According to HSEsol, NbK$_{3}$O$_{8}$ [I$\bar{4}$2m, tetragonal] has a calculated max. energy gap near E$_{F}$ of 4.503 eV and a calculated highest occupied to lowest unoccupied eigenvalue gap of 4.503 eV. According to PBEsol, a (0 1 0) slab of TiSi (titanium monosilicide) [Cmmm, orthorhombic] (t$_{film}$ = 4.2 Å) (remark: doubtful: it includes the strain energy of another functional's geometry) has a surface energy of 1.3 J/m^2. At the WC level, a (1 1 0) slab of AlAs (aluminium arsenide) (t$_{film}$ = 12.0 Å) (remark: doubtful: it includes the strain energy of another functional's geometry) shows a surface energy of 0.8 J/m^2. According to LAK, InScN$_{2}$ [P4/mmm, tetragonal] has a shear modulus (VRH average) of 118.1 GPa, a VRH Young's modulus of 292.3 GPa, an excess enthalpy over a mechanical mixture of Fm$\bar{3}$m InN and Fm$\bar{3}$m ScN of 61.26 meV atom⁻¹, a Poisson's ratio ν$_{H}$ in the Hill approximation of 0.237, a longitudinal wave speed c$_{L}$ in a polycrystal of 7.380 km/s and a transverse elastic wave velocity in the polycrystal of 4.331 km/s. At the PBE level, V$_{\mathrm{O}}^{×}$ (site 3 of 7) in orthorhombic lanthanum dititanate [Cmc2$_{1}$, orthorhombic] (relative to the pure elements, supercell of 44 atoms) (remark: doubtful: it includes the strain energy of another functional's geometry) shows a formation energy of 5.5 eV. At the PET-OMat-S+D3(BJ) (machine-learned potential) level, CaMoO$_{4}$ (calcium molybdenum oxide) [I4$_{1}$/a, tetragonal] shows a C$_{44}$ of 33.18 GPa, a Poisson's ratio ν$_{H}$ in the Hill approximation of 0.308, a longitudinal wave speed c$_{L}$ in a polycrystal of 5.465 km/s, a transverse elastic wave velocity in the polycrystal of 2.877 km/s and an elastic Debye temperature θ$_{D}$ of 407.0 K. As measured, CaMoO4 (I41/a) has a C44 of 36.9 GPa (tetragonal 4/m, single crystal), a Poisson's ratio of 0.29, a longitudinal speed of sound of 5.634 km/s (293 K, Hill average from single-crystal elastic constants), a transverse speed of sound of 3.066 km/s (tetragonal, single crystal, 298 K, Hill average of single-crystal constants, adiabatic, ultrasonic pulse) and a Debye temperature of 432.8 K (298 K, from elastic constants, Hill average from single-crystal elastic constants, ultrasonic pulse). At the PBEsol level, P$_{\mathrm{S}}$ in Pb$_{2}$SSe [R$\bar{3}$m, rhombohedral] (+1.5% (0001) biaxial strain ({111} of the parent cubic lattice), 25% P-doped) shows a lattice parameter along the a axis of 4.308 Å, a length of lattice vector c of 20.18 Å, an average bond length at the dopant site (6 nearest neighbors) of 2.923 Å and a per-atom volume change ΔV/V$_{0}$ of -1.329 %. According to LDA, a (11$\bar{2}$0) slab of TaHfN$_{2}$ [P$\bar{6}$m2, hexagonal] (t$_{film}$ = 4.5 Å) has a work function Φ of 4.2 eV. At the LDA level, a (11$\bar{2}$0) slab of MoSiC$_{2}$ [P6$_{3}$mc, hexagonal] (t$_{film}$ = 7.7 Å) shows an average DOS within approximately ±0.2 eV of the Fermi level of 0.525 states/eV per atom. At the r2SCAN+D3(BJ) level, an atomically thin sheet of 2H-tantalum disulphide [P6$_{3}$/mmc, hexagonal] (1L) shows an average nearest-neighbor distance ⟨d$_{NN}$⟩ of 2.469 Å, an out-of-plane distance between the outermost atoms of 3.103 Å and a lattice parameter along the a axis of 3.326 Å. According to PBE, Sr$_{\mathrm{Lu}}$ in M-type lutetium orthotantalate [C2/c, monoclinic] (substituted fraction x = 1/4) (remark: doubtful) has a net spin magnetization integrated over the cell of 0.899 μ_B and a maximum local spin moment of 0.073 μ_B. At the PBEsol level, SnGe3Te4 [Pm-3m] shows a ρ$_{calc}$ of 6.487 g/cm³, an average nearest-neighbor distance ⟨d$_{NN}$⟩ of 3.004 Å, a lattice parameter along the a axis of 6.008 Å, a mean Sn–neighbor distance (6 nearest neighbors) of 3.004 Å and a mean Ge–neighbor distance (6 nearest neighbors) of 3.004 Å. According to PBE, Au$_{2}$Pd$_{2}$Pt$_{3}$Ni [Fmm2, orthorhombic] has a total magnetic moment per atom of 0.2 μB/atom. At the PET-OMat-S (machine-learned potential) level, Al$_{3}$CuCoRu [Amm2, orthorhombic] shows a formation energy per atom of -0.5 eV per atom. At the LDA level, Sb$_{\mathrm{Te}}$ (next to 3 W) in MoWTe$_{4}$ [P$\bar{6}$m2, hexagonal] (+1% biaxial strain in the (0001) plane, 1/16 doping) (remark: doubtful: it includes the strain energy of another functional's geometry) shows a substitutional energy of 1.1 eV. According to RPBE, Li$_{\mathrm{i}}^{×}$ in PbGeSi$_{14}$ [P$\bar{4}$2m, tetragonal] (relative to the pure elements, supercell of 32 atoms) (remark: doubtful: it includes the strain energy of another functional's geometry) has a formation energy of 0.2 eV. According to LDA, ordered Ba0.5Ca0.5SnO3 [P4/mmm] has a V/N of 13 Å^3/atom. According to PBE+D3(BJ), V$_{\mathrm{Mo}}^{×}$ in MoWSSe$_{3}$ [P3m1, trigonal] (relative to the pure elements, supercell of 24 atoms) has a formation energy of 5.8 eV. At the PBE level, trigonal ordered In0.5Ga0.25Al0.25N(11-20) [P3m1] (d_slab = 5.1 Å) shows an average nearest-neighbor distance ⟨d$_{NN}$⟩ of 1.937 Å, a film thickness t from the outermost nuclear positions of 3.671 Å and a closest atom–atom distance of 1.812 Å. At the PET-OMAD-S (machine-learned potential) level, rock-salt NaCl [Fm-3m] shows a V/N of 22 Å^3/atom. When it is measured, the volume is 22.43 Å³/atom (diffraction). At the HSE06 level, C substituting for N (site 1 of 2) in BN [P-6m2] (4.17% C) shows a calculated max. energy gap near E$_{F}$ of 3.045 eV, a calculated highest occupied to lowest unoccupied eigenvalue gap of 1.814 eV, a net spin magnetization integrated over the cell of 1 μ_B and a maximum local spin moment of 0.315 μ_B. Experiment gives undoped BN (P-6m2) an optical gap of 6.04 eV (deep-UV cryogenic micro-photoluminescence of the exciton). At the MACE-MPA-0 (machine-learned potential) level, a (1 1 0) slab of TiHfSi$_{4}$ [F222, orthorhombic] (t$_{film}$ = 8.4 Å) shows a surface energy of 2.0 J/m^2. According to PBEsol, NbTaCN [Pmm2, orthorhombic] has a formation energy per atom of -0.9 eV per atom. According to PBE, a (11$\bar{2}$0) slab of Al$_{3}$NiCoAg [P3m1, trigonal] (t$_{film}$ = 4.2 Å) has a surface energy of 1.3 J/m^2. At the PBE level, Cl substituting for O (site 2 of 4) in LaYTa2O8 [P2] (1 in 16) shows a lattice parameter along the a axis of 5.294 Å, a b of 5.864 Å, a length of lattice vector c of 5.455 Å, a ⟨d$_{NN}$⟩ at the dopant site of 2.419 Å and a per-atom volume change ΔV/V$_{0}$ of 5.090 %. At the PBEsol level, V$_{\mathrm{Ge}}^{×}$ (site 3 of 4) in Sn$_{3}$Ge$_{5}$ [Amm2, orthorhombic] (32-atom simulation cell, Ge-rich chemical potentials) (remark: doubtful: it includes the strain energy of another functional's geometry) shows a formation energy of 1.9 eV. According to PET-OMat-S (machine-learned potential), Sb substituting for Mg in ilmenite-type MgSnO3 [R-3] (1 in 8) has a substitutional energy of 5.1 eV. According to PBEsol, TaTiO$_{4}$ [Cmmm, orthorhombic] has an average DOS within approximately ±0.4 eV of the Fermi level of 0.475 states/eV per atom, a spin polarization near the Fermi level of 34.69 % and a maximum local spin moment of 0.404 μ_B. At the PBEsol level, a (10$\bar{1}$0) slab of TiS (titanium monosulphide) [P6$_{3}$/mmc, hexagonal] (t$_{film}$ = 13.8 Å) shows a work function Φ of 4.0 eV. According to PBE, ZnHgCdTe$_{3}$ [Imm2, orthorhombic] has a hole effective mass (harmonic mean over directions) of 0.079 mₑ. At the PBEsol level, SmY [P-6m2] shows a lattice parameter along the a axis of 3.579 Å and a length of lattice vector c of 11.59 Å. According to PBEsol, V$_{\mathrm{Zn}}^{×}$ in ZnCuO$_{2}$ [P3m1, trigonal] (calculated in a cell of 36 atoms) has an average outward breathing displacement of the defect's nearest neighbours of 0.210 Å and a largest displacement of a host atom of 0.398 Å.